rhombohedral Hf5Al2C3 (R-3m), -1.2% uniaxial strain along [11-20]
functional: PET-OMAD-S (machine-learned potential)
V/N: 15.4 Å³ per atom

monoclinic ZnGeN2 (P2_1/c), +1.5% biaxial strain in the (001) plane
functional: DFT-PBEsol
longest Zn–neighbour distance in the first coordination sphere: 2.085 Å
out-of-plane strain normal to (001): -1.053 %

B2 ScAl (Pm-3m), -0.5% biaxial strain in the (001) plane
functional: DFT-PBEsol
V/N: 18.7 Å³ per atom

In3V3N8 (P-6), -2.4% biaxial strain in the (0001) plane
functional: DFT-PBE
lattice constant a: 8.456 Å
length of lattice vector c: 3.338 Å
ρ: 4.895 g/cm³
mean nearest-neighbour distance: 1.851 Å
min. V–1NN distance: 1.725 Å
longest V–neighbour distance in the first coordination sphere: 1.865 Å

MgZn3O4 (I-42m), -1.2% biaxial strain in the (001) plane
functional: PET-OMAD-S (machine-learned potential)
V/N: 11.7 Å³ per atom

TiNbO4 (I-4m2), +4.5% uniaxial strain along [001]
functional: MACE-MPA-0 (machine-learned potential)
V/N: 12.8 Å³ per atom

rhombohedral AuGaSTe (R3m)
functional: DFT-PBE
E_form: -0.23 eV per atom

orthorhombic HfZr2MoO8 (Pmm2)
functional: DFT-PBE
net magnetization: 0.17 μB per atom

monoclinic ordered Ta0.6Nb0.4C (C2/m)
functional: PET-OMAD-S (machine-learned potential)
E_form: -0.67 eV per atom

rhombohedral ordered Ga0.5Al1.5O3 (R3), +5.4% shear strain between [11-20] and [0001]
functional: MACE-MPA-0 (machine-learned potential)
energy relative to the unstrained structure: 9.559 meV/atom
τ: 6.250 GPa

PbAs2S4 (Pnma), +0.75% biaxial strain in the (010) plane
functional: DFT-PBE
longest S–neighbour distance in the first coordination sphere: 2.519 Å
out-of-plane strain normal to (010): -0.182 %

tetragonal ZrCoAuIn (P4mm)
functional: PET-OMat-S (machine-learned potential)
elastic modulus C44: 15.60 GPa
isotropic Poisson ratio (VRH): 0.409
longitudinal wave speed cL in a polycrystal: 3.371 km s⁻¹
vt (polycrystal): 1.321 km s⁻¹
Debye characteristic temperature from elastic data: 169.2 K

cubic Ba2MnVO6 (Fm-3m)
functional: PBE+U
V/N: 12.9 Å³ per atom

PbAs2Sb2O9 (I4/mmm), at 5 GPa
functional: DFT-PBE
remark: doubtful
electronic DOS in a window of about ±0.4 eV centered on the Fermi energy: 0.075 states/eV per atom

tetragonal Fe2Co5Ni (P4/mmm)
functional: DFT-PBEsol
E_form: 0.03 eV per atom

hexagonal Hf5ZrN6 (P-6m2)
functional: WC
theoretical Eg: 0.00 eV

trigonal Pb2CdTe3 (P-3m1)
functional: DFT-r2SCAN
elastic modulus C33: 66.04 GPa
elastic modulus C44: 20.63 GPa
isotropic Poisson ratio (VRH): 0.325
longitudinal wave speed cL in a polycrystal: 3.003 km s⁻¹
vt (polycrystal): 1.528 km s⁻¹
Debye characteristic temperature from elastic data: 159.7 K

Sr2CaGa3Sn3H3 (R3)
functional: PW91
theoretical Eg: 0.43 eV

orthorhombic IrWO5 (Amm2)
functional: DFT-PBEsol
V/N: 12.9 Å³ per atom

orthorhombic Ag5CuSn2 (Pmm2), +1.5% uniaxial strain along [100]
functional: DFT-r2SCAN
longest Cu–neighbour distance in the first coordination sphere: 3.001 Å
average lateral strain: -0.563 %

orthorhombic TeSe (Imma)
functional: DFT-r2SCAN
remark: doubtful: it includes the strain energy of another functional's geometry
E_form: 0.17 eV per atom

tetragonal Ba2RuTaO6 (P4/mmm), +2.4% biaxial strain in the (001) plane
functional: DFT-PBEsol
electronic DOS in a window of about ±0.2 eV centered on the Fermi energy: 0.301 states/eV per atom
spin polarization near EF: -38.27 %
maximum local spin moment: 0.876 μ_B
energy relative to the unstrained structure: 17.38 meV/atom
mean biaxial stress (tension positive): 8.618 GPa

β-FeSO4, +3% uniaxial strain along [001]
functional: DFT-PBEsol
maximum local spin moment: 3.596 μ_B
energy relative to the unstrained structure: 2.378 meV/atom
longitudinal stress in uniaxial tension (+) or compression (−): 2.417 GPa
observed: unstrained FeSO4 (orthorhombic, Cmcm): ordered moment 4.1 μB (for Fe, 4.2 K)

trigonal MgZn2O3 (P3m1)
functional: DFT-PBE
lattice constant a: 3.271 Å
length of lattice vector c: 7.976 Å
ρ: 4.563 g/cm³
mean nearest-neighbour distance: 1.995 Å
min. O–1NN distance: 1.986 Å
longest O–neighbour distance in the first coordination sphere: 2.010 Å

AgCuCoSn (F-43m), at 7.5 GPa
functional: DFT-PBEsol
remark: doubtful
maximum local spin moment: 0.000 μ_B

trigonal ordered MoS0.25Se1.75 (P3m1)
functional: HSE06@PBE
theoretical direct gap Eg,dir: 1.350 eV

Ca2AgInO4 (P4/mmm)
functional: SevenNet-0 (machine-learned potential)
min. optical phonon freq. at Γ (imag. as negative): -162.4 1/cm

nickeline (NiAs) (P63/mmc), started as P63/mmc
functional: revPBE
E_form: -0.18 eV per atom
observed: formation enthalpy -73.291 kJ/mol (single crystal, 298.15 K)

O3-KCrS2
functional: DFT-PBEsol
maximum local spin moment: 2.900 μ_B
observed: ordered moment 3.04 μB (powder, for Cr, neutron diffraction)

orthorhombic YPb2TaO6 (Pmm2)
functional: DFT-PBE
CBM effective mass: 0.41 m_e

hexagonal Ni3AgCuIn (P-6m2), at 2.5 GPa
functional: PET-OMat-S (machine-learned potential)
V/N: 13.6 Å³ per atom

TlSe-type TlInTe2
functional: DFT (LDA)
lattice constant a: 8.279 Å
length of lattice vector c: 7.037 Å
ρ: 7.910 g/cm³
mean nearest-neighbour distance: 2.978 Å
min. Te–1NN distance: 2.805 Å
longest Te–neighbour distance in the first coordination sphere: 2.805 Å
observed: a = 8.494 Å